First-principles data

We ran HSE06 hybrid DFT on tetragonal InLaCa$_2$N [P4/mmm, #123] and found that its second-order elastic constant C$_{33}$ is 111.6 GPa, its second-order elastic constant C$_{44}$ is 48.85 GPa, its Poisson's ratio (Hill) is 0.235, its aggregate compressional wave velocity V$_P$ is 4.802 km/s, its isotropic aggregate V$_S$ is 2.828 km/s and its Θ$_D$ (elastic) is 317.8 K.
When tetragonal InZnAu$_4$Ba [I$\bar{4}$m2, #119] is calculated with DFT (PBEsol), the second-order elastic constant C$_{33}$ is 147.7 GPa, the second-order elastic constant C$_{44}$ is 19.32 GPa, the Poisson's ratio (Hill) is 0.369, the aggregate compressional wave velocity V$_P$ is 3.092 km/s, the isotropic aggregate V$_S$ is 1.409 km/s and the Θ$_D$ (elastic) is 172.8 K.
We ran DFT (PBEsol) on tetragonal TiFe$_4$Si$_3$ [P4/mmm, #123] and found that its second-order elastic constant C$_{33}$ is 475.9 GPa, its second-order elastic constant C$_{44}$ is 148.8 GPa, its Poisson's ratio (Hill) is 0.251, its aggregate compressional wave velocity V$_P$ is 8.191 km/s, its isotropic aggregate V$_S$ is 4.725 km/s and its Θ$_D$ (elastic) is 709.7 K.
When trigonal zinc hexafluorostannate (ZnSnF$_6$) [P312, #149] is calculated with DFT (PBEsol), the second-order elastic constant C$_{33}$ is 105.6 GPa, the second-order elastic constant C$_{44}$ is 39.77 GPa, the Poisson's ratio (Hill) is 0.261, the aggregate compressional wave velocity V$_P$ is 4.240 km/s, the isotropic aggregate V$_S$ is 2.413 km/s and the Θ$_D$ (elastic) is 341.0 K.
We ran DFT (PBEsol) on tetragonal NbCs$_2$OF$_5$ [I4mm, #107] and found that its second-order elastic constant C$_{33}$ is 19.39 GPa, its second-order elastic constant C$_{44}$ is 4.88 GPa, its Poisson's ratio (Hill) is 0.340, its aggregate compressional wave velocity V$_P$ is 2.244 km/s, its isotropic aggregate V$_S$ is 1.104 km/s and its Θ$_D$ (elastic) is 133.0 K.
We ran HSE06 hybrid DFT on tetragonal Mg$_5$In [P4/mmm, #123] and found that its second-order elastic constant C$_{33}$ is 60.19 GPa, its second-order elastic constant C$_{44}$ is 21.30 GPa, its Poisson's ratio (Hill) is 0.296, its aggregate compressional wave velocity V$_P$ is 4.665 km/s, its isotropic aggregate V$_S$ is 2.512 km/s and its Θ$_D$ (elastic) is 293.0 K.
We ran DFT (PBEsol) on tetragonal Au$_2$Mg$_2$Ca [I4/mmm, #139] and found that its second-order elastic constant C$_{33}$ is 116.9 GPa, its second-order elastic constant C$_{44}$ is 18.74 GPa, its Drude plasma energy ħω_p averaged over directions is 6.066 eV, its in-plane Drude plasma frequency is 5.915 eV, its intraband plasma energy for polarisation parallel to the c axis is 6.355 eV and its bulk resistivity × MFP, directional mean is 11.98 10⁻¹⁶ Ω m².
We ran DFT (PBEsol) on Pt9MgAl2 [P-3m1] and found that its second-order elastic constant C$_{33}$ is 406.8 GPa, its second-order elastic constant C$_{44}$ is 87.21 GPa, its Poisson's ratio (Hill) is 0.319, its aggregate compressional wave velocity V$_P$ is 4.625 km/s, its isotropic aggregate V$_S$ is 2.384 km/s and its Θ$_D$ (elastic) is 324.7 K.
We ran rVV10 on Pt2S2SeTe [P3m1] and found that its second-order elastic constant C$_{33}$ is 35.32 GPa, its second-order elastic constant C$_{44}$ is 22.93 GPa and its Poisson's ratio (Hill) is 0.265.
We ran DFT (PBEsol) on Cu2HfAs2 [P-3m1] and found that its second-order elastic constant C$_{33}$ is 188.6 GPa, its second-order elastic constant C$_{44}$ is 29.78 GPa, its Poisson's ratio (Hill) is 0.351, its aggregate compressional wave velocity V$_P$ is 4.468 km/s, its isotropic aggregate V$_S$ is 2.141 km/s and its Θ$_D$ (elastic) is 281.3 K.
We ran DFT (PBEsol) on tetragonal Ti$_2$Hf$_2$O [P4/mmm, #123] and found that its second-order elastic constant C$_{33}$ is 271.0 GPa, its second-order elastic constant C$_{44}$ is 93.49 GPa, its Poisson's ratio (Hill) is 0.282, its aggregate compressional wave velocity V$_P$ is 5.042 km/s, its isotropic aggregate V$_S$ is 2.780 km/s and its Θ$_D$ (elastic) is 368.9 K.
We ran SG4 on hexagonal Al$_3$CoY$_3$Si$_2$ [P$\bar{6}$2m, #189] and found that its second-order elastic constant C$_{33}$ is 191.2 GPa, its second-order elastic constant C$_{44}$ is 108.8 GPa, its Poisson's ratio (Hill) is 0.193, its aggregate compressional wave velocity V$_P$ is 6.691 km/s, its isotropic aggregate V$_S$ is 4.126 km/s and its Θ$_D$ (elastic) is 514.0 K.
When tetragonal PtMg$_2$BaSi [I4mm, #107] is calculated with DFT (PBEsol), the second-order elastic constant C$_{33}$ is 97.58 GPa, the second-order elastic constant C$_{44}$ is 25.06 GPa, the Drude plasma energy ħω_p averaged over directions is 3.962 eV, the in-plane Drude plasma frequency is 3.073 eV, the intraband plasma energy for polarisation parallel to the c axis is 5.311 eV and the bulk resistivity × MFP, directional mean is 20.57 10⁻¹⁶ Ω m².
When hexagonal Fr$_3$TeSe [P$\bar{6}$, #174] is calculated with DFT (PBEsol), the second-order elastic constant C$_{33}$ is 19.16 GPa, the second-order elastic constant C$_{44}$ is 7.80 GPa, the Poisson's ratio (Hill) is 0.301, the aggregate compressional wave velocity V$_P$ is 1.886 km/s, the isotropic aggregate V$_S$ is 1.006 km/s and the Θ$_D$ (elastic) is 91.99 K.
We ran HSE06 hybrid DFT on HfPd2P2 [P-3m1] and found that its second-order elastic constant C$_{33}$ is 232.7 GPa, its second-order elastic constant C$_{44}$ is 41.51 GPa, its Poisson's ratio (Hill) is 0.357, its aggregate compressional wave velocity V$_P$ is 5.002 km/s, its isotropic aggregate V$_S$ is 2.357 km/s and its Θ$_D$ (elastic) is 311.1 K.
When tetragonal Al$_2$CaSe$_4$ [I$\bar{4}$, #82] is calculated with DFT (PBEsol), the second-order elastic constant C$_{33}$ is 26.00 GPa, the second-order elastic constant C$_{44}$ is 16.72 GPa, the Poisson's ratio (Hill) is 0.272, the aggregate compressional wave velocity V$_P$ is 3.589 km/s, the isotropic aggregate V$_S$ is 2.010 km/s and the Θ$_D$ (elastic) is 227.0 K.
We ran DFT (PBEsol) on tetragonal ScY$_2$MgC [P4/mmm, #123] and found that its second-order elastic constant C$_{33}$ is 156.0 GPa, its second-order elastic constant C$_{44}$ is 52.49 GPa, its Poisson's ratio (Hill) is 0.222, its aggregate compressional wave velocity V$_P$ is 6.107 km/s, its isotropic aggregate V$_S$ is 3.651 km/s and its Θ$_D$ (elastic) is 427.6 K.
When tetragonal ordered Sn$_{0.8}$Ge$_{0.1}$Si$_{0.1}$ [I$\bar{4}$, #82] is calculated with DFT (PBEsol), the second-order elastic constant C$_{33}$ is 71.95 GPa, the second-order elastic constant C$_{44}$ is 32.85 GPa, the highest Γ-point phonon frequency of the simulation cell is 318.5 cm-1, the excess enthalpy over a mechanical mixture of I$\bar{4}$ Ge$_9$Si and I$\bar{4}$ Sn$_9$Si is 9.001 meV/atom, the Poisson's ratio (Hill) is 0.265 and the Vickers hardness (empirical model) is 3.933 GPa.
When Ba2CoAuN [P4/mmm] is calculated with SOGGA, the second-order elastic constant C$_{33}$ is 258.7 GPa, the second-order elastic constant C$_{44}$ is 20.84 GPa, the Poisson's ratio (Hill) is 0.301, the aggregate compressional wave velocity V$_P$ is 3.743 km/s, the isotropic aggregate V$_S$ is 1.996 km/s and the Θ$_D$ (elastic) is 236.5 K.
We ran DFT (PBEsol) on tetragonal Al$_3$AgAs$_2$Te$_2$ [P$\bar{4}$m2, #115] and found that its second-order elastic constant C$_{33}$ is 85.19 GPa, its second-order elastic constant C$_{44}$ is 27.95 GPa, its Poisson's ratio (Hill) is 0.323, its aggregate compressional wave velocity V$_P$ is 4.433 km/s, its isotropic aggregate V$_S$ is 2.267 km/s and its Θ$_D$ (elastic) is 254.3 K.
We ran DFT (PBEsol) on lithium aluminum selenide (LiAlSe2) [P-4m2, tetragonal] and found that its second-order elastic constant C$_{33}$ is 56.28 GPa, its second-order elastic constant C$_{44}$ is 16.35 GPa, its Poisson's ratio (Hill) is 0.324, its aggregate compressional wave velocity V$_P$ is 4.286 km/s, its isotropic aggregate V$_S$ is 2.186 km/s and its Θ$_D$ (elastic) is 257.9 K.
We ran DFT (PBEsol) on rhombohedral Pb$_2$ScNaO$_6$ [R3, #146] and found that its second-order elastic constant C$_{33}$ is 154.7 GPa, its second-order elastic constant C$_{44}$ is 50.49 GPa, its Poisson's ratio (Hill) is 0.304, its aggregate compressional wave velocity V$_P$ is 4.948 km/s, its isotropic aggregate V$_S$ is 2.627 km/s and its Θ$_D$ (elastic) is 368.8 K.
When rhombohedral BaLi$_2$Na$_2$P$_2$ [R$\bar{3}$m, #166] is calculated with SG4, the second-order elastic constant C$_{33}$ is 60.08 GPa, the second-order elastic constant C$_{44}$ is 25.01 GPa, the Poisson's ratio (Hill) is 0.199, the aggregate compressional wave velocity V$_P$ is 5.034 km/s, the isotropic aggregate V$_S$ is 3.086 km/s and the Θ$_D$ (elastic) is 363.0 K.
We ran DFT (PBEsol) on tetragonal AlMgNS [P4/mmm, #123] and found that its second-order elastic constant C$_{33}$ is 239.3 GPa, its second-order elastic constant C$_{44}$ is 106.0 GPa, its Poisson's ratio (Hill) is 0.180, its aggregate compressional wave velocity V$_P$ is 9.121 km/s, its isotropic aggregate V$_S$ is 5.695 km/s and its Θ$_D$ (elastic) is 801.9 K.
When TlZnRhI6 [P312] is calculated with revPBE0, the second-order elastic constant C$_{33}$ is 13.26 GPa, the second-order elastic constant C$_{44}$ is 4.13 GPa, the Poisson's ratio (Hill) is 0.300, the aggregate compressional wave velocity V$_P$ is 2.033 km/s, the isotropic aggregate V$_S$ is 1.085 km/s and the Θ$_D$ (elastic) is 105.2 K.
We ran DFT (PBEsol) on TaPd6Al [P4/mmm] and found that its second-order elastic constant C$_{33}$ is 304.4 GPa, its second-order elastic constant C$_{44}$ is 120.0 GPa, its Poisson's ratio (Hill) is 0.296, its aggregate compressional wave velocity V$_P$ is 5.357 km/s, its isotropic aggregate V$_S$ is 2.885 km/s and its Θ$_D$ (elastic) is 392.3 K.
We ran DFT (PBEsol) on tetragonal AgPdZr$_4$ [P4/mmm, #123] and found that its second-order elastic constant C$_{33}$ is 143.7 GPa, its second-order elastic constant C$_{44}$ is 71.37 GPa, its Drude plasma energy ħω_p averaged over directions is 3.875 eV, its in-plane Drude plasma frequency is 4.089 eV, its intraband plasma energy for polarisation parallel to the c axis is 3.407 eV and its bulk resistivity × MFP, directional mean is 17.69 10⁻¹⁶ Ω m².
When trigonal Al$_2$SrH$_2$ [P$\bar{3}$m1, #164] is calculated with DFT (PBEsol), the second-order elastic constant C$_{33}$ is 46.29 GPa, the second-order elastic constant C$_{44}$ is 44.78 GPa, the Poisson's ratio (Hill) is 0.155, the aggregate compressional wave velocity V$_P$ is 5.718 km/s, the isotropic aggregate V$_S$ is 3.654 km/s and the Θ$_D$ (elastic) is 474.3 K.
We ran DFT (PBEsol) on hcp rhenium and found that its second-order elastic constant C$_{33}$ is 711.7 GPa, its second-order elastic constant C$_{44}$ is 173.1 GPa, its Poisson's ratio (Hill) is 0.301, its aggregate compressional wave velocity V$_P$ is 5.517 km/s, its isotropic aggregate V$_S$ is 2.943 km/s and its Θ$_D$ (elastic) is 400.8 K. Experiment gives it a C33 of 682.7 GPa (single crystal, 298 K), a C44 of 163 GPa (hcp, single crystal), a Poisson's ratio of 0.296 (polycrystal, 293 K), a longitudinal speed of sound of 5.36 km/s (298 K), a transverse speed of sound of 2930 m/s (hcp) and a Debye temperature of 430 K (compiled low-temperature limit).
When tetragonal Pd$_6$TaSb [P4/mmm, #123] is calculated with DFT (PBEsol), the second-order elastic constant C$_{33}$ is 288.1 GPa, the second-order elastic constant C$_{44}$ is 97.79 GPa, the Poisson's ratio (Hill) is 0.335, the aggregate compressional wave velocity V$_P$ is 4.830 km/s, the isotropic aggregate V$_S$ is 2.404 km/s and the Θ$_D$ (elastic) is 322.5 K.
When tetragonal SnSi$_{11}$ [P$\bar{4}$m2, #115] is calculated with GFN1-xTB (tight binding), the second-order elastic constant C$_{33}$ is 125.1 GPa, the second-order elastic constant C$_{44}$ is 48.44 GPa, the Poisson's ratio (Hill) is 0.284, the Vickers hardness (empirical model) is 6.214 GPa, the aggregate compressional wave velocity V$_P$ is 7.236 km/s and the isotropic aggregate V$_S$ is 3.972 km/s.
When tetragonal FeCoScGe$_2$ [I$\bar{4}$m2, #119] is calculated with HSE06 hybrid DFT, the second-order elastic constant C$_{33}$ is 264.5 GPa, the second-order elastic constant C$_{44}$ is 62.09 GPa, the Poisson's ratio (Hill) is 0.288, the aggregate compressional wave velocity V$_P$ is 6.039 km/s, the isotropic aggregate V$_S$ is 3.298 km/s and the Θ$_D$ (elastic) is 448.3 K.